Calculations on tetragonal RuCoBO5 (P4/nmm) with r2SCAN+U yield a volume per atom of 11.8 Å3/atom.

Calculations on monoclinic NaMoPO4F (C2/c) with r²SCAN yield a volume per atom of 12.3 Å3/atom.

With r2SCAN+U, we obtain for tetragonal GaFe3K4O8 (P-4) a volume per atom of 15.6 Å3/atom.

With r2SCAN+U, we obtain for rhombohedral Os3Cu3CaLiO12 (R-3) a volume per atom of 10.4 Å3/atom.

With HSE06+D3, we obtain for tetragonal Cu2GeO4 (I41/a) a volume per atom of 11.4 Å3/atom.

With r2SCAN+rVV10, we obtain for orthorhombic MoZrAlS5 (Imm2) a volume per atom of 19.8 Å3/atom.

With r2SCAN+rVV10, we obtain for monoclinic MnNiTe3 (Cm) a volume per atom of 23.5 Å3/atom.

With r²SCAN, we obtain for Ba3YN3 (Cmc21) a volume per atom of 23.2 Å3/atom.

With r2SCAN+U, we obtain for La2Cu2O5 (Cc) a volume per atom of 13.3 Å3/atom. When La2Cu2O5 (Pbam) is measured, the volume is 12.53 Å³/atom (diffraction).

With r²SCAN, we obtain for orthorhombic ZrPtAg2O5 (Pmn21) a volume per atom of 13.4 Å3/atom.

Calculations on hexagonal Ni4MoP (P-62m) with r²SCAN yield a volume per atom of 11.4 Å3/atom.

With r²SCAN, we obtain for rhombohedral Bi2O3 (R3) a volume per atom of 31.8 Å3/atom. Experiment gives Bi2O3 (P-421c) a volume of 16.91 Å³/atom (diffraction).

With r2SCAN+rVV10, we obtain for trigonal BeMgTe2 (P3) a volume per atom of 27.7 Å3/atom.

Calculations on orthorhombic Rb2SiF6 (Immm) with r²SCAN yield a volume per atom of 17.5 Å3/atom.

With r2SCAN+rVV10, we obtain for monoclinic SiTeO5 (P21/c) a volume per atom of 9.6 Å3/atom.

With r²SCAN, we obtain for monoclinic MoGa2BaS6 (Pc) a volume per atom of 25.4 Å3/atom.

Calculations on triclinic Au2CSe (P1) with r2SCAN+rVV10 yield a volume per atom of 18.2 Å3/atom.

With PBEsol, we obtain for tetragonal Pd2CoSc (P4/mmm) a volume per atom of 14.4 Å3/atom.

Calculations on Mg3Al2Si3O12 (Ia-3d) with r²SCAN yield a volume per atom of 9.4 Å3/atom. When Mg3Al2Si3O12 (Ia-3d) is measured, the volume is 9.39 Å³/atom (300 K, diffraction).

Calculations on Fe3IrO6 (R-3) with r²SCAN yield a volume per atom of 10.6 Å3/atom.

Calculations on triclinic Ga2Mg2O5 (P-1) with r²SCAN yield a volume per atom of 10.1 Å3/atom.

With HSE06+D3, we obtain for orthorhombic N2SeS2Cl (Pbca) a volume per atom of 19.6 Å3/atom.

Calculations on NaAgXeO2 (P-1) with r²SCAN yield a volume per atom of 23.8 Å3/atom.

With HSE06, we obtain for rock-salt MnO a volume per atom of 10.8 Å3/atom. In experiments on it, the volume is 10.99 Å³/atom (diffraction).